Calculated properties

DFT (PBEsol) run on NiCu2Zn (Fm-3m, No. 225) (remark: without LO-TO splitting) finished: highest Γ-point phonon frequency = 249 cm^-1
HSE06 hybrid DFT run on IrRhCuSi (F-43m, No. 216) (remark: without LO-TO splitting) finished: highest Γ-point phonon frequency = 269 cm^-1
r2SCAN meta-GGA run on ordered In0.25Ga0.5Al0.25Sb (R3m, No. 160) (remark: without LO-TO splitting) finished: highest Γ-point phonon frequency = 319 cm^-1
r2SCAN meta-GGA run on SrSnF6 (R-3m, No. 166) (remark: without LO-TO splitting) finished: highest Γ-point phonon frequency = 601 cm^-1
DFT (PBEsol) run on Fr4ZnP2 (R-3m, No. 166) (remark: without LO-TO splitting) finished: highest Γ-point phonon frequency = 405 cm^-1
HSE06 hybrid DFT run on Rh2O3(II)-type Ga2O3, +2% uniaxial strain parallel to [001] (remark: without LO-TO splitting) finished: highest Γ-point phonon frequency = 718 cm^-1; vs measured: unstrained Ga2O3 (monoclinic beta, C2/m): highest zone-centre phonon = 766.9 cm⁻¹ (single crystal, 293 K, polarized micro-Raman)
PBEsol0 run on KIrSe2 (P-3m1) (remark: without LO-TO splitting) finished: highest Γ-point phonon frequency = 237 cm^-1
DFT (PBEsol) run on L12 CrNi3 (Pm-3m) (remark: without LO-TO splitting) finished: highest Γ-point phonon frequency = 288 cm^-1
PET-MAD-S 1.6 (machine-learned potential) run on Ga5N2As3 (Imm2, No. 44) (remark: without LO-TO splitting) finished: highest Γ-point phonon frequency = 613 cm^-1
SevenNet-l3i5 (machine-learned potential) run on ScZrRh2 (Fm-3m, No. 225) (remark: without LO-TO splitting) finished: highest Γ-point phonon frequency = 218 cm^-1
r2SCAN meta-GGA run on Cu2CdSnS2Se2 (Fmm2, No. 42) (remark: without LO-TO splitting) finished: highest Γ-point phonon frequency = 315 cm^-1
DFT (PBEsol) run on Mg3GeSe4 (I-42m), on the lattice of Mg3SnSe4 (remark: without LO-TO splitting) finished: highest Γ-point phonon frequency = 263 cm^-1
DFT-LDA run on Sr2CdH6 (Fm-3m, No. 225) (remark: without LO-TO splitting) finished: highest Γ-point phonon frequency = 1266 cm^-1
DFT (PBEsol) run on Lu2Ru3Pt (R-3m), on the lattice of La2Ru3Pt (remark: without LO-TO splitting) finished: highest Γ-point phonon frequency = 214 cm^-1
DFT (PBEsol) run on HfCu2 (P6/mmm, No. 191), under biaxial strain of +1.5% in the (0001) plane (remark: without LO-TO splitting) finished: highest Γ-point phonon frequency = 229 cm^-1
r2SCAN meta-GGA run on CaTi2O4-type MgAl2O4, +0.5% uniaxial strain parallel to [001] (remark: without LO-TO splitting) finished: highest Γ-point phonon frequency = 799 cm^-1; vs measured: unstrained MgAl2O4 (cubic spinel, Fd-3m): highest zone-centre phonon = 782 cm⁻¹ (single crystal, Raman spectroscopy)